Simulation summary

We ran DFT-PBEsol on VO(OH) in I4/m, No. 87 and found that its formation energy from the elements is -1.8 eV/atom.

When SrSiN₂ in P2₁/c, No. 14 is calculated with DFT-r2SCAN, the atomic volume is 14 Å³ per atom. When it is measured, the volume is 13.71 Å³/atom (150 K, diffraction).

When a neutral In vacancy in CaPt2In7 in I4/mmm is calculated with DFT-r2SCAN, the change in net spin moment caused by a single vacancy is 0.00 μ_B.

When a neutral Ba vacancy in Ba2PtH4 in I4/mmm is calculated with r2SCAN+rVV10, the change in net spin moment caused by a single vacancy is 0.00 μ_B.

We ran DFT-r2SCAN on Ba₂CeYTi₂N₆ in P2₁, No. 4 (remark: the magnetic order is undecided) and found that its magnetization M is 0.1 μ_B/atom.

We ran r2SCAN+rVV10 on Ca9YCu8O16Cl4 in Cmmm and found that its modulus of rigidity is 59 GPa and its modulus of elasticity in tension is 148 GPa.

We ran DFT-r2SCAN on Ti₁₁Pt₃B₁₂C₄ in P-3m1, No. 164 and found that its bulk modulus B is 246 GPa.

We ran r2SCAN+rVV10 on K₂MgSiS₄ in Fddd, No. 70 and found that its atomic volume is 26 Å³ per atom.

We ran r2SCAN+rVV10 on Ni₂Zn₃Sn in Fd-3m, No. 227 and found that its computed band gap is 0.0 eV.

We ran DFT-r2SCAN on TaAlC₂ in P6₃/mmc, No. 194 and found that its computed band gap is 0.0 eV.

We ran G₀W₀@r2SCAN on Li₂MgSiS₄ in Pmn2₁, No. 31 and found that its computed lowest direct energy gap at the G0W0 level including spin–orbit interaction is 5.56 eV and its computed difference between the direct and fundamental band gaps (G0W0+SOC) is 0.00 eV.

We ran DFT-r2SCAN on Ta₂OsHg in P4/nmm, No. 129 and found that its modulus of rigidity is 64 GPa and its modulus of elasticity in tension is 171 GPa.

When Cu₃PSe₂S₂ in C2, No. 5 is calculated with DFT-r2SCAN, the atomic volume is 19 Å³ per atom.

We ran DFT-r2SCAN on Pr₂AlO₃N in I4mm, No. 107 (remark: 4f moments left out) and found that its magnetization M is 0.0 μ_B/atom.

We ran DFT-r2SCAN on a β-WB(111) slab in Cmcm, No. 63 (slab: large) and found that its r²SCAN adsorption energy of H₂O is -0.82 eV and its r2SCAN adsorption energy difference (H₂O minus NH₃) is 0.49 eV.

When AgZnF₃ in Pnma, No. 62 is calculated with DFT-HSE06, the atomic volume is 13 Å³ per atom. As measured, AgZnF3 (Pm-3m) has a volume of 11.77 Å³/atom (diffraction).